Simulation summary

| crystal | space group | system | measured | functional | remark | result |
|---|---|---|---|---|---|---|
| Ga4AlP5 | Cm | - | - | HSE06@PBE | - | computed lowest direct bandgap 2.676 eV |
| SrHf3O6 | P4/mmm | - | - | DFT (PBEsol) | - | DOS at EF 0.536 states/eV per atom |
| MgZnGe2O6 | R3 | +0.8% uniaxial strain along [0001] | - | rigid-ion Morse (force field) | - | volume 9.9 Å^3/atom |
| beta-K2CO3 | C2/c, no. 15 | +1% uniaxial strain along [010] | unstrained K2CO3 (monoclinic, P21/c): density 2.43 g/cm³ (given as specific gravity) | DFT (r2SCAN) | - | unit cell dimension a 5.581 angstrom; b lattice parameter 10.15 angstrom; unit cell dimension c 6.712 angstrom; ρ_calc 2.460 g cm⁻³; mean NN distance 1.773 angstrom; distance from oxygen to the closest atom in its first coordination shell 1.297 angstrom |
| Bi2ScAlO6 | R3, no. 146 | - | - | SevenNet-l3i5 (machine-learned potential) | - | volume 12.7 Å^3/atom |
| WTe2 | - | sheet | - | rev-vdW-DF2 | - | electron affinity χ 3.11 eV |
| Hf3CoNiSi3 | Amm2, no. 38 | +1.6% biaxial strain in the (001) plane | - | DFT (PBE) | - | electronic DOS in a window of about ±0.4 eV centered on the Fermi energy 0.645 states/eV per atom; strain energy Es 5.735 meV/atom; mean biaxial stress (tension positive) 3.347 GPa |
| CrVO3 | R32, no. 155 | +1% biaxial strain in the (0001) plane | - | DFT (PBE) | - | volume 10.0 Å^3/atom |
| Si2GeO6 | C222, no. 21 | -2.4% biaxial strain in the (001) plane | - | DFT (PBE) | - | volume 14.6 Å^3/atom |
| BaCaTi2O6 | P4/mmm, no. 123 | -1% uniaxial strain along [001] | - | r2SCANh | - | computed lowest direct bandgap 3.176 eV |
| α-CsCl | Pm-3m | -1.5% biaxial strain in the (001) plane | - | CHGNet 0.3.0 (machine-learned potential) | - | strain energy Es 1.624 meV/atom; mean biaxial stress (tension positive) -0.459 GPa |
| ordered MoS1.5Se0.5 | P3m1, no. 156 | on the lattice of Nb2S3Se | MoS1.5Se0.5 (alloy, P63/mmc): optical gap 1.79 eV (1 layer, photoluminescence) | DFT (LDA) | - | computed band gap 0.00 eV |
| Fe6Co5Ni | Pmmm | +4.5% shear strain between [010] and [100] | - | DFT (PBE) | - | electronic DOS in a window of about ±0.4 eV centered on the Fermi energy 0.854 states/eV per atom; spin polarization around the Fermi energy -61.85 %; maximum site-projected spin moment 2.744 Bohr magnetons |
| Ta4VN5 | P-6m2, no. 187 | -0.8% biaxial strain in the (0001) plane | - | DFT (r2SCAN) | - | unit cell dimension a 2.888 angstrom; unit cell dimension c 14.23 angstrom; ρ_calc 13.65 g cm⁻³; mean NN distance 2.182 angstrom; distance from tantalum to the closest atom in its first coordination shell 2.205 angstrom; longest Ta–X distance (X = first-shell neighbor) 2.216 angstrom |
| InGaO3 | Cm | +3% biaxial strain in the (100) plane | unstrained InGaO3 (β-Ga2O3 type, C2/m): band gap 3.3 eV (approximate) | HSE06@PBE | - | computed lowest direct bandgap 2.433 eV |
| InNaO | P4/mmm | - | - | r2SCAN+rVV10 | - | electronic DOS in a window of about ±0.2 eV centered on the Fermi energy 0.190 states/eV per atom; ⟨vF⟩ 6.770 10⁵ m/s |
| PbZrO3 | I4/m, no. 87 | on the lattice of PbTiO3 | - | r2SCAN+rVV10 | - | electron band mass 0.36 m0 |
| HfTiNbN3 | I4mm | +3% biaxial strain in the (110) plane | - | DFT (PBEsol) | doubtful | strain energy Es 34.73 meV/atom |
| B2 ScRu | Pm-3m | -3% uniaxial strain along [110] | - | DFT (PBEsol) | - | computed band gap 0.00 eV |
| Ga3TeSeS | - | ultrathin sheet | - | DFT (LDA) | - | harmonic mean of the directional hole effective masses 0.213 m0 |
| Nb4AsP3 | Cm | - | - | DFT (LDA) | - | distance from phosphorus to the closest atom in its first coordination shell 2.503 angstrom; longest P–X distance (X = first-shell neighbor) 2.538 angstrom |
| Pb4Sn3Te7 | C2/m, no. 12 | +3% uniaxial strain along [100] | - | HSE06@PBE | doubtful: the step to a band edge, which was taken from another method's bands, may not hold here | computed band gap 0.51 eV |
| Mg2Zn2S3Se | Amm2 | - | - | PW91 | - | electron band mass 0.20 m0 |
| Pb2BiTaO6 | Amm2, no. 38 | +2.4% biaxial strain in the (001) plane, other dimensions held | - | DFT (PBE) | - | strain energy Es 9.560 meV/atom; mean biaxial stress (tension positive) 3.678 GPa |